Computed values

Ti2NiAu [P4mm, No. 99], -2.4% (100) biaxial strain by DFT-HSE06 → calculated Eg 0.0 eV
MoP2 [Cmc21, No. 36] by DFT-r2SCAN → unit-cell edge length a 3.162 Å, lattice parameter b 11.20 Å, c-axis lattice parameter 5.000 Å, mass density 5.923 g cm⁻³, mean nearest-neighbour (NN) spacing 2.268 Å, shortest Mo–neighbor distance in the first coordination shell 2.482 Å [measured: a = 3.145, b = 11.184, c = 4.984 Å (X-ray powder diffraction, on the paper's own axes)]
Sr2Ca2P2S [I4/mmm, No. 139] by PET-OMat-S (machine-learned potential) → lowest ω_opt(Γ) (< 0 if imaginary) -65.33 cm⁻¹
Sn2AsS [R-3m, No. 166] by BEEF-vdW (remark: doubtful) → Fermi-surface average of vF 6.073 10⁵ m/s
Nb2PtPd3 [Pmm2, No. 25] by HSE12s → average volume per atom 15 Å^3/atom
In4S4TeSe [Imm2], +4.5% shear strain between [010] and [001] by TPSSh → calculated smallest direct gap 2.367 eV
ZrMoTiTe6 [R3] by rVV10 → enthalpy of formation -0.5 eV/atom
Nb8AlGaGe2 [P422, No. 89] by PET-MAD-S 1.6 (machine-learned potential) → bulk modulus B0 161 GPa